DFT results

Formula; Symmetry; System; Theory; Remark; Average volume per atom [A^3/atom]; measured
Ta2O5; I4/mmm, tetragonal; pressurized to 6 GPa; PBE; -; 18; Ta2O5 (Pmmm) at ambient pressure: volume 12.73 Å³/atom (diffraction)
TaSi3C2Ge2; Cm, monoclinic; -; PBE; -; 14; -
TiTaSiGe; Pmmm; -1.5% biaxial strain in the (001) plane; PET-OMat-S (machine-learned potential); -; 16; -
In4Ga2AsSb5; P3m1; -; PBEsol; -; 31; -
alpha-SnO; P4/nmm, tetragonal; biaxial ε∥ = -0.75%, (001) plane; PBE+D3; -; 18; unstrained SnO (P4/nmm): volume 17.48 Å³/atom (diffraction)
β-GaAlO3; -; -; PBE; -; 10; -
GeSnC2; R3m; -; PET-OMat-S (machine-learned potential); -; 15; -
HgSO4; Pmn2_1, orthorhombic; -; PBEsol; -; 13; volume 12.59 Å³/atom (diffraction)
PbZnS2; P3m1, trigonal; -; vdW-DF-cx; -; 26; -
B1 ScN; -; -; TPSS; -; 11; volume 10.94 Å³/atom (diffraction)
CuZnAlSb2; Pmmm, orthorhombic; -; r2SCAN; -; 21; -
WReSe2Te2; P3m1; -; PBE+D3(BJ); -; 22; -
Ba2ZrTiO6; Pmm2; +2% biaxial strain in the (001) plane; rigid-ion Morse (force field); doubtful; 14; -
Ti2NbGe6; C222, orthorhombic; biaxial ε∥ = -1%, (010) plane; r2SCAN; -; 16; -
Au2P3; C2/m, monoclinic; pressurized to 4.5 GPa; PBE; -; 19; Au2P3 (C2/m) at ambient pressure: volume 18.77 Å³/atom (diffraction)
Ni15Al4Sb; P4/mmm, tetragonal; -; PBE; -; 12; -